Calculated properties

| compound | symmetry | system | lab value | method | remark | computed E_gap [eV] |
|---|---|---|---|---|---|---|
| Sb4O2S2TeSe | #8 | +2% uniaxial strain along [010] | - | HSE06+D3(BJ) | - | 1.39 |
| ordered Sn0.5Ge0.5O2 | #119 | at 15 GPa | - | LAK | - | 3.04 |
| YSeH | P63/mmc | - | - | DFT-PBEsol | - | 1.78 |
| In2ScAl2N5 | R3m | - | - | HLE17 | - | 1.61 |
| ZrAgIn | #216 | - | - | DFT-HSE06 | doubtful: the gap is so narrow that the bands may be crossed or inverted | 0.13 |
| Sr3Bi2O8 | #166 | - | - | DFT-HSE06 | - | 2.89 |
| Ta3AuZn2 | #123 | on the lattice of Ta3CuZn2 | - | SCAN | - | 0.00 |
| YNiSb | F-43m | - | - | TPSSh | - | 0.52 |
| zinc-blende BeS | F-43m | +1.5% biaxial strain in the (110) plane, other dimensions held | unstrained BeS (F-43m): band gap = 5.5 eV | DFT-r2SCAN | - | 3.58 |
| ordered In0.4Al0.6As | #119 | at 4 GPa | - | r2SCANh | - | 2.12 |
| KLiCdSe2 | #119 | - | - | evGW0@r2SCAN | - | 2.86 |
| Ga5Si | #189 | on the lattice of Al5Si | - | DFT-r2SCAN | - | 0.00 |
| TiPtCu2 | P4/mmm | - | - | AM05+SOC | - | 0.00 |
| Ta3CrMo2 | P4/mmm | on the lattice of Ta3WMo2 | - | DFT-PBEsol | - | 0.00 |
| YSc6AlN8 | Cmmm | - | - | GW (G₀W₀@HSE06) | - | 1.23 |
| calcium metastannate | #63 | - | CaSnO3 (orthorhombic perovskite): band gap = 4.4 eV | TPSSh | - | 3.67 |
| CuNb2Sb3 | #115 | - | - | r2SCAN-L | - | 0.00 |
| chalcopyrite MgSiP2 | I-42d | +1% uniaxial strain along [100] | unstrained MgSiP2 (chalcopyrite, I-42d): band gap = 2.34 eV (UV-vis-NIR transmittance) | GLLB-SC | - | 2.41 |
| barium hexafluorostannate | #166 | - | - | DFT-HSE06 | - | 7.55 |
| NbTi2Ru3 | #123 | on the lattice of ZrTi2Ru3 | - | DFT-HSE06 | - | 0.00 |
| Pb4CdSTe4 | #166 | at 4 GPa | - | TPSS | - | 0.43 |
| ScRhSi | #189 | - | - | DFT-HSE06 | - | 0.00 |
| In3Al2NSb4 | #44 | - | - | rMS-RPBEl | - | 0.00 |
| MgZr2Rh | #99 | - | - | HISS | - | 0.00 |